DFT results

| compound | space group | system | method | remark | result | measured |
|---|---|---|---|---|---|---|
| hafnium nickel germanide (HfNiGe) | No. 62 | (0 1 0) surface plane, 9.6 Å thick | vdW-DF3-opt2 | doubtful: it includes the strain energy of another functional's geometry | specific surface energy 2.43 J m⁻² | - |
| Sc2Co3Al intermetallic | No. 166 | - | mBEEF | - | D(E) averaged from about 0.4 eV below to about 0.4 eV above EF 1.080 states/eV per atom | - |
| barium vanadium oxide (Ba2V3O9) | No. 4 | Se-for-O substitution (site 9 of 9), site fraction 1/18 | DFT-PBEsol | - | net μ_spin per cell 2 Bohr magnetons; maximum local spin moment 0.706 Bohr magnetons | - |
| dirubidium chromium tetrachloride (Rb2CrCl4) | No. 139 | (1 0 0) surface plane, 7.4 Å thick | DFT-PBEsol | - | magnetic moment per atom 0.57 μ_B/atom | - |
| Mo5Ir4Rh intermetallic | No. 123 | (1 1 0) surface plane, 5.8 Å thick | hybrid DFT (HSE06) | - | E_vac − EF 4.62 eV | - |
| D019 InTi3 | - | Au-for-In substitution, site fraction 1/6 | TM | - | D(E) averaged from about 0.4 eV below to about 0.4 eV above EF 1.293 states/eV per atom | - |
| (1 1 0)-oriented ordered PdIn0.5Ga0.5 surface | No. 123 | 8.7 Å thick | MVS | - | D(E) averaged from about 0.2 eV below to about 0.2 eV above EF 0.355 states/eV per atom | - |
| lanthanum iron gallium germanide (La3FeGa3Ge2) | No. 157 | neutral antisite Ga on the Ge sublattice, simulation box of 27 atoms | r²SCAN+rVV10 | - | D(E) averaged from about 0.4 eV below to about 0.4 eV above EF 0.515 states/eV per atom | - |
| AgCuZn2 intermetallic | No. 166 | - | SOGGA | - | D(E) averaged from about 0.2 eV below to about 0.2 eV above EF 0.270 states/eV per atom; avg. Fermi velocity vF 11.10 10⁵ m/s | - |
| Au4Bi4O4SeS3 | Imm2 | - | DFT (r2SCAN) | - | average distance from Se to its 2 nearest neighbors 2.501 Å | - |
| AsLa2Se | No. 15 | - | DFT-PBEsol | - | E_f -1.83 eV/atom | - |
| Sr2PtZn intermetallic | No. 11 | (1 0 0) surface plane, 11.5 Å thick | r²SCAN+SOC | doubtful: it includes the strain energy of another functional's geometry | specific surface energy 0.57 J m⁻² | - |
| HgS3Te2Zn4 | No. 8 | - | PET-OMat-S (machine-learned potential) | - | Voigt–Reuss–Hill shear modulus 23.75 GPa; polycrystalline Young's modulus (Hill) 61.84 GPa; Poisson's ratio from the Hill-averaged bulk and shear moduli 0.302; polycrystalline longitudinal elastic wave velocity vl 3.925 km s⁻¹; S-wave velocity of the polycrystalline material 2.090 km s⁻¹; ΘD (elastic) 238.3 K | - |
| MgFeIr2 | Fm-3m | - | DFT-PBEsol | - | E_f -0.10 eV/atom | - |
| Cr2GaC MAX phase | P63/mmc | W substituting for Cr, 1 in 16 | hybrid DFT (HSE06) | - | D(E) averaged from about 0.4 eV below to about 0.4 eV above EF 0.355 states/eV per atom | - |
| ordered ScTe0.5Se0.5 | No. 166 | - | hybrid DFT (HSE06) | - | D(E) averaged from about 0.4 eV below to about 0.4 eV above EF 0.440 states/eV per atom | - |
| InAl3As3Sb | P3m1 | neutral As-on-In antisite, 32-atom cell, from the pure elements | DFT (r2SCAN) | - | ΔEf 1.92 eV | - |
| Mn2Hg5 intermetallic | No. 127 | (1 0 0) surface plane, 4.9 Å thick | hybrid DFT (HSE06) | - | D(E) averaged from about 0.2 eV below to about 0.2 eV above EF 0.394 states/eV per atom; maximum local spin moment 4.483 Bohr magnetons | - |
| CuCdGaS3 | Cm | - | hybrid DFT (HSE06) | - | theoretical band gap Eg 1.52 eV | - |
| MoS2Se2W | No. 31 | Ta-for-W substitution, site fraction 1/4 | DFT-PBEsol | - | theoretical max. energy gap near EF 0.515 eV; theoretical energy of the lowest unoccupied state relative to the highest occupied state 0.000 eV | MoS2Se2W (alloy, P63/mmc): optical gap 1.74 eV (nanostructure, UV-Vis absorbance) |
| sulvanite-type copper vanadium telluride | - | Pt-for-Cu substitution, site fraction 1/12 | PBEsol+DMFT | - | maximum dynamically screened moment of a d shell in the paramagnetic state 0.141 Bohr magnetons; max. d-shell μ_inst 1.894 Bohr magnetons | - |
| chalcopyrite silver indium ditelluride | - | - | revTPSS | - | theoretical band gap Eg 0.30 eV | band gap 1.04 eV |
| KNaMnH6 | F-43m | - | DFT-PBEsol | - | electron effective mass 2.24 m0 | - |
| lanthanum zirconium silicide (LaZrSi) | No. 129 | (1 0 0) surface plane, 10.6 Å thick | AM05 | - | D(E) averaged from about 0.2 eV below to about 0.2 eV above EF 1.097 states/eV per atom | - |